DFT results

* cubic AlNaCs₂H₆ (space group Fm3̄m, #225): DFT (r2SCAN) highest Gamma-point phonon wavenumber of the calculated cell 1435 cm⁻¹
* trigonal AlGa₂PSb₂ (space group P3m1, #156), -2% biaxial strain in the (10-10) plane: HISS (remark: doubtful) calculated minimum direct energy gap 0.335 eV
* Mg2ZrTi3O10 (space group Cm): DD-r2SCANH calculated E_gap 5.58 eV
* tetragonal Cu₂MgSiS₄ (space group I4̄2m, #121): r2SCAN+D3(BJ) electron effective mass m* 0.31 m0
* K3Au2I (space group P4/mmm): SevenNet-0 (machine-learned potential) (remark: without LO-TO splitting) highest phonon wavenumber at q = 0 (without LO–TO splitting) 123 cm⁻¹
* Cs2RbKI4 (space group Cmmm): DFT (LDA) Voigt–Reuss–Hill shear modulus 7.34 GPa, isotropic Young's modulus in the Voigt–Reuss–Hill (VRH) scheme 19.46 GPa, highest Gamma-point phonon wavenumber of the calculated cell 111.1 cm⁻¹, Poisson's ratio (Hill) 0.326, polycrystalline longitudinal sound velocity 2.656 km s⁻¹, transverse acoustic velocity vT in polycrystalline form 1.349 km s⁻¹
* orthorhombic PdRb₂F₃Br (space group Amm2, #38): PET-MAD-S 1.6+D3(BJ) (machine-learned potential) (remark: doubtful: it relaxed to a cell whose proportions differ from the given one's by over 8%) E_form -2.20 eV per atom
* cubic Li₃N (space group Pm3̄m, #221), +1% uniaxial strain along [001]: DD-r2SCANH calculated minimum direct energy gap 3.115 eV
* TiRuPtCu (space group Pmmm): DFT-PBEsol electrical resistivity at 300 K 33.7 uOhm cm
* inverse spinel SnMg₂O₄ (space group Imma, #74): DFT-PBEsol εs 8.7; vs experiment: SnMg2O4 (alloy, Fd-3m): static permittivity = 7.6 (microwave cavity)
* KLa2NbO6 (space group C2/m), +3% biaxial strain in the (010) plane: GW (G0W0@HSE06) calculated minimum direct energy gap 5.747 eV
* orthorhombic Ru₅Ta (space group Cmmm, #65): r2SCAN+rVV10 average DOS within approximately ±0.2 eV of the Fermi level 0.936 states/eV per atom
* hexagonal ZrSiO₄ (space group P6₃mc, #186): optPBE-vdW E_form -3.14 eV per atom; vs experiment: ZrSiO4 (phase not stated): formation enthalpy = -2033 kJ/mol (298 K)
* tetragonal Ni₂AgAu₃ (space group P4/mmm, #123): DFT (r2SCAN) ρ 14.95 g/cm^3, average nearest-neighbor distance 2.682 Å, a 2.896 Å, c lattice constant 10.81 Å, average nearest-neighbor distance at the 12-coordinate Ni site 2.725 Å
* ScGaF6 (space group R-3): PET-MAD-S 1.6 (machine-learned potential) volume 13.3 Å³/atom
* hexagonal Al₃AuHf₃Si₂ (space group P6̄2m, #189): HISS calculated E_gap 0.00 eV
* orthorhombic WSnCu₆Se₄S₄ (space group Imm2, #44): DFT-PBEsol bulk modulus K 61 GPa
* orthorhombic GaZn₂NO₂ (space group Cmc2₁, #36): PBE0 calculated minimum direct energy gap 3.305 eV
* cubic TiZnF₆ (space group Fm3̄m, #225), -1.5% biaxial strain in the (001) plane: hybrid DFT (HSE06) calculated E_gap 6.57 eV
* MgCdTeS (space group Pm): r2SCAN+D3(BJ) E_form -0.91 eV per atom
* α-BeO, +2% uniaxial strain along [1-100], other dimensions held: HISS calculated minimum direct energy gap 10.59 eV; vs experiment: unstrained BeO (wurtzite, P63mc): band gap = 10.5 eV (approximate value)
* monoclinic Sn₇Ge₆Pb₃ (space group Pm, #6): HISS volume 30.7 Å³/atom
* hexagonal NbTiC₂ (space group P6̄m2, #187): rMS-RPBEl volume 12.7 Å³/atom
* trigonal Bi₂Sr₂Ba (space group P3̄m1, #164), on the lattice of BaSr2Sb2: DFT-PBEsol (remark: doubtful) εs 18.3
* hexagonal Pt₅W (space group P6̄2m, #189), +1% uniaxial strain along [1-100]: SevenNet-0 (machine-learned potential) lowest optical phonon frequency at Γ (imaginary shown as negative) 60.82 cm⁻¹
* rhombohedral AlGaNP (space group R3m, #160), -0.5% biaxial strain in the (0001) plane: DFT (r2SCAN) lowest optical phonon frequency at Γ (imaginary shown as negative) 106.9 cm⁻¹
* trigonal BeS (space group P3̄m1, #164), -1% biaxial strain in the (0001) plane: HSE06+D3 calculated minimum direct energy gap 5.933 eV, ΔE vs. the undeformed cell 2.266 meV atom⁻¹, mean in-plane stress σ∥ (positive = tensile) -2.288 GPa
* HfNbMo2 (space group Fm-3m): DFT-PBEsol stiffness matrix element C44 37.62 GPa, free-carrier plasma energy averaged over all directions 8.163 eV, ρ × λ (directional average) 5.182 10⁻¹⁶ Ω m², Poisson's ratio (Hill) 0.385, polycrystalline longitudinal sound velocity 4.846 km s⁻¹, transverse acoustic velocity vT in polycrystalline form 2.095 km s⁻¹
* cubic MgCaRb₂F₆ (space group Fm3̄m, #225), at 1.5 GPa: DFT (r2SCAN) (remark: without LO-TO splitting) highest phonon wavenumber at q = 0 (without LO–TO splitting) 495 cm⁻¹
* rhombohedral NbTlO₃ (space group R3m, #160): hybrid DFT (HSE06) a 5.797 Å, c lattice constant 7.167 Å, ρ 8.248 g/cm^3, average nearest-neighbor distance 2.040 Å
* IrPdSi (space group F-43m): PET-OMat-S (machine-learned potential) polycrystalline longitudinal sound velocity 5.071 km s⁻¹, transverse acoustic velocity vT in polycrystalline form 2.532 km s⁻¹, ΘD (elastic) 341.6 K
* InAl5P6 (space group C222): DFT-PBEsol directionally averaged hole effective mass (harmonic mean) 0.364 m0, Voigt–Reuss–Hill shear modulus 43.09 GPa, isotropic Young's modulus in the Voigt–Reuss–Hill (VRH) scheme 110.3 GPa, Poisson's ratio (Hill) 0.280, Vickers hardness (empirical model) 6.506 GPa